DFT results

Calculations on Zn substituting for Co in CoWP (Pnma) (1 in 8) with DFT (PBE) yield an a-axis lattice constant of 5.780 Å, a cell parameter along the b axis of 3.769 Å, a c lattice constant of 6.834 Å, a mean dopant–neighbour distance over the 4 closest atoms of 2.403 Å and a change in cell volume per atom of 1.592 %.
Calculations on hexagonal La2O3 (P-3m1) (under +1% of biaxial strain in the (0001) plane) with DFT (PBE) yield an a-axis lattice constant of 3.977 Å and a c lattice constant of 6.108 Å. Experimentally, unstrained La2O3 (P-3m1) has a = 3.93, c = 6.12 Å (powder X-ray diffraction).
Calculations on α-tin(II) oxide (P4/nmm, No. 129) with PBE+D3(BJ) yield an a-axis lattice constant of 3.836 Å, a c lattice constant of 4.745 Å, a calculated density of 6.406 g/cm³, an average nearest-neighbor distance ⟨d_NN⟩ of 2.241 Å and an average spacing between neighboring layers of 4.745 Å. As measured, it has a = 3.796 Å (litharge type (B10)) and a density of 6.45 g/cm³ (tP4).
With DFT (PBEsol), we obtain for ScNbSi2 (Pmn2_1, No. 31) an a-axis lattice constant of 3.659 Å, a cell parameter along the b axis of 6.876 Å, a c lattice constant of 5.128 Å, a calculated density of 4.995 g/cm³, an average nearest-neighbor distance ⟨d_NN⟩ of 2.520 Å and a minimum nearest-neighbour distance of 2.408 Å.
With DFT (PBEsol), we obtain for W3GeSi5 (Cm, No. 8) an a-axis lattice constant of 12.05 Å, a cell parameter along the b axis of 4.556 Å, a c lattice constant of 4.550 Å, a calculated density of 10.35 g/cm³, an average nearest-neighbor distance ⟨d_NN⟩ of 2.596 Å and a cell angle beta (conventional cell) of 100.8 °.
With DFT (PBE), we obtain for In incorporated on the Sn sublattice (next to 3 Ge and 1 Sn) in Sn2SiGe3 (P3m1, No. 156) (1 in 12) an a-axis lattice constant of 4.206 Å, a c lattice constant of 21.23 Å, a mean dopant–neighbour distance over the 4 closest atoms of 2.657 Å and a change in cell volume per atom of -0.328 %.
Calculations on ε-FeSi-type nickel monosilicide with DFT (PBE) yield an a-axis lattice constant of 4.518 Å, a calculated density of 6.250 g/cm³, an average nearest-neighbor distance ⟨d_NN⟩ of 2.365 Å and a minimum nearest-neighbour distance of 2.365 Å. As measured, NiSi (orthorhombic, Pnma) has a density of 5.97 g/cm³ (calculated from X-ray lattice constants).
Calculations on O incorporated on the N sublattice (site 3 of 4) in InGa2N3 (R3, No. 146) (16.7% O) with DFT (PBE) yield an a-axis lattice constant of 5.852 Å, a c lattice constant of 16.42 Å, a mean dopant–neighbour distance over the 4 closest atoms of 2.155 Å and a change in cell volume per atom of 2.952 %.
With DFT (PBE), we obtain for Mo incorporated on the Ti sublattice in ZrTi2N3 (P-3m1, No. 164) (1 in 8) an a-axis lattice constant of 3.102 Å, a c lattice constant of 7.549 Å, a mean dopant–neighbour distance over the 6 closest atoms of 2.201 Å and a change in cell volume per atom of 0.337 %.
Calculations on a (001) film of VC (about 8 Å thick) with DFT (PBEsol) yield an a-axis lattice constant of 2.920 Å, an average nearest-neighbor distance ⟨d_NN⟩ of 1.980 Å and a vertical height h between the lowest and highest atoms of 6.254 Å.
Calculations on FeNi3B4 (Amm2, No. 38) with DFT (PBEsol) yield an a-axis lattice constant of 5.989 Å, a cell parameter along the b axis of 2.860 Å, a c lattice constant of 7.273 Å, a calculated density of 7.335 g/cm³, an average nearest-neighbor distance ⟨d_NN⟩ of 1.943 Å and a minimum nearest-neighbour distance of 1.806 Å.
Calculations on MgSc2Ga2 (P4/mbm, No. 127) with DFT (r2SCAN) yield an a-axis lattice constant of 7.190 Å, a c lattice constant of 3.848 Å, a calculated density of 4.236 g/cm³, an average nearest-neighbor distance ⟨d_NN⟩ of 2.701 Å and a minimum nearest-neighbour distance of 2.518 Å. When MgSc2Ga2 (P4/mbm) is measured, a = 7.158, c = 3.917 Å (293 K, diffraction).
Calculations on MnFeCo3Ni3 (R-3m, No. 166) with DFT (PBEsol) yield an a-axis lattice constant of 4.927 Å and a c lattice constant of 12.18 Å.
With DFT (LDA), we obtain for WMo3N4 (P-6m2, No. 187) an a-axis lattice constant of 2.826 Å and a c lattice constant of 11.29 Å.
With DFT (LDA), we obtain for CdZnSSe (P3m1, No. 156) (under -1.5% of biaxial strain in the (0001) plane (on the ordered crystal's own axes)) an a-axis lattice constant of 3.895 Å and a c lattice constant of 6.760 Å.
With DFT (PBE), we obtain for O incorporated on the N sublattice (site 3 of 4) in Sc4In3N7 (C2/m, No. 12) (1 in 14) an a-axis lattice constant of 10.30 Å, a cell parameter along the b axis of 4.585 Å, a c lattice constant of 7.292 Å, a mean dopant–neighbour distance over the 6 closest atoms of 2.354 Å and a change in cell volume per atom of 0.132 %.
With DFT (PBE), we obtain for PtPd3Ge4 (Pm, No. 6) an a-axis lattice constant of 5.812 Å, a cell parameter along the b axis of 3.659 Å and a c lattice constant of 6.272 Å.
With PBE+D3(BJ), we obtain for Sn incorporated on the Hf sublattice in 1T-hafnium(IV) selenide (1 in 9) an a-axis lattice constant of 3.737 Å, a c lattice constant of 6.072 Å, a mean dopant–neighbour distance over the 6 closest atoms of 2.726 Å and a change in cell volume per atom of 0.770 %.
With DFT (LDA), we obtain for Ga incorporated on the Li sublattice in LiCd (Fd-3m, No. 227) (1 in 16) an a-axis lattice constant of 6.479 Å, a mean dopant–neighbour distance over the 8 closest atoms of 2.782 Å and a change in cell volume per atom of 0.116 %.
With DFT (r2SCAN), we obtain for Sn incorporated on the Ge sublattice in tungsten digermanide (WGe2) (I4/mmm, No. 139) (1 in 18) an a-axis lattice constant of 3.340 Å, a c lattice constant of 8.243 Å, a mean dopant–neighbour distance over the 10 closest atoms of 2.784 Å and a change in cell volume per atom of 1.715 %.
Calculations on Al incorporated on the In sublattice in InSn (Pm-3m, No. 221) (1 in 16) with DFT (PBEsol) yield an a-axis lattice constant of 3.725 Å, a mean dopant–neighbour distance over the 8 closest atoms of 3.031 Å and a change in cell volume per atom of -0.716 %.
Calculations on a (010)-oriented slab of rhodium monosilicide (RhSi) (about 9 Å thick) with DFT (PBE) yield an a-axis lattice constant of 4.607 Å, a cell parameter along the b axis of 5.537 Å, an average nearest-neighbor distance ⟨d_NN⟩ of 2.389 Å and a vertical height h between the lowest and highest atoms of 7.513 Å.
Calculations on Ag incorporated on the Cu sublattice in L10 AuCu (P4/mmm, No. 123) (6.25% Ag) with DFT (PBEsol) yield an a-axis lattice constant of 2.822 Å, a c lattice constant of 3.599 Å, a mean dopant–neighbour distance over the 12 closest atoms of 2.773 Å and a change in cell volume per atom of 1.265 %.
Calculations on a free-standing 2D crystal of Mo2S3Te with DFT (PBEsol) yield an a-axis lattice constant of 3.228 Å, a cell parameter along the b axis of 5.550 Å, an average nearest-neighbor distance ⟨d_NN⟩ of 2.439 Å, a vertical height h between the lowest and highest atoms of 3.497 Å and an average distance between Te and its 3 nearest neighbours of 2.707 Å.